Calculated properties

formula & symmetry & case & functional & remark & result & measured \\
\hline
Co1 Ir1 Ni1 Si6 & P3m1 & - & MACE-MPA-0 (machine-learned potential) & without LO-TO splitting & top optical phonon 360 cm⁻¹ & - \\
Cr3 O8 Pr1 Sr2 & P4/mmm & - & PBE+U & - & volume 13.2 Å³ per atom & - \\
B1 InN & - & (001) plane strained biaxially by -0.75% & GGA-PBEsol & - & calculated band gap 0.00 eV & unstrained InN (wurtzite, P63mc): band gap = 0.69 eV (0 K) \\
Ba1 Hf1 O6 Sr1 Ti1 & Pmmm & uniaxial [001] strain of -3% & GW (G₀W₀@PBE) & - & calculated band gap 3.88 eV & - \\
K2Na4MnO5 & Cmcm & - & PBE+U & - & largest spin moment on one atom 3.150 μB & - \\
C1 Ge4 Pb1 Si4 & Imm2 & - & MACE-MPA-0 (machine-learned potential) & without LO-TO splitting & top optical phonon 489 cm⁻¹ & - \\
Co1 Hf1 Si2 W1 & I4̄m2 & - & PET-OMat-S (machine-learned potential) & - & lowest optical phonon at the zone centre (negative if imaginary) 73.93 cm⁻¹ & - \\
Ge3 N8 Sn3 & P6̄ & - & GGA-PBEsol & - & lowest optical phonon at the zone centre (negative if imaginary) -110.1 cm⁻¹ & - \\
NiClBr & - & sheet & r²SCAN & doubtful & electron affinity 4.54 eV & - \\
Al2 As1 P1 & P3m1 & (0001) plane strained biaxially by +2% & DFT-LDA & - & calculated smallest direct gap 1.827 eV & - \\
B4 Co3 Mg3 O12 & R3 & - & r²SCAN & - & largest spin moment on one atom 2.680 μB & - \\
In4P3As & P3m1 & - & GGA-PBEsol & - & elastic constant C33 123.9 GPa; elastic constant C44 24.91 GPa & - \\
Hf1 I8 Ti1 & C2 & - & MACE-MPA-0+D3(BJ) (machine-learned potential) & without LO-TO splitting & top optical phonon 248 cm⁻¹ & - \\
WSSe & - & sheet, -1% biaxial strain in its plane & GGA-PBE & - & calculated smallest direct gap 1.837 eV & - \\
Ge1 Hf5 N8 & I4̄ & (001) plane strained biaxially by -1% & PET-OMat-S (machine-learned potential) & - & volume 13.0 Å³ per atom & - \\
rhombohedral BiAlO3 & R3c & - & SevenNet-l3i5 (machine-learned potential) & - & volume 11.3 Å³ per atom & - \\
Ge1 O4 Sn1 & F4̄3m & - & GGA-PBEsol & - & density 2.844 g/cm³; mean distance to the nearest neighbour 1.768 Å; lattice constant a 8.417 Å; mean distance from the Sn site to its 4 nearest neighbours 1.904 Å & - \\
In4GaP2As3 & R3m & +0.5% biaxial strain in the (11-20) plane & MACE-MPA-0 (machine-learned potential) & - & energy relative to the unstrained cell 0.446 meV/atom; mean in-plane stress, positive in tension 0.522 GPa & - \\
BaSrZr2O6 & I-42m & - & rigid-ion Morse (force field) & - & lowest optical phonon at the zone centre (negative if imaginary) 29.16 cm⁻¹ & - \\
BaSrHf2O6 & P4/mmm & +2% biaxial strain in the (001) plane & HSE06@PBE & - & calculated band gap 5.21 eV & - \\
Ge2 Si3 Sn5 & R3m & uniaxial [0001] strain of -1.5% & GGA-PBE & - & energy relative to the unstrained cell 1.667 meV/atom; uniaxial stress, positive in tension -1.268 GPa & - \\
Ga8 S1 Se7 & P3m1 & - & PBE+D3(BJ) & - & calculated smallest direct gap 0.807 eV & - \\
Al2 Co1 Zr6 & P6̄2m & uniaxial [112̄0] strain of +1.5% & EAM (force field) & doubtful: it relaxed to a cell whose proportions differ from the given one's by over 8% & energy relative to the unstrained cell 1.024 meV/atom; uniaxial stress, positive in tension 1.039 GPa & - \\
olivine LiFePO₄ & - & (001) plane strained biaxially by -0.5% & PET-OMat-S (machine-learned potential) & - & volume 10.7 Å³ per atom & unstrained LiFePO4 (Pnma): volume = 10.39 Å³/atom (293 K, diffraction) \\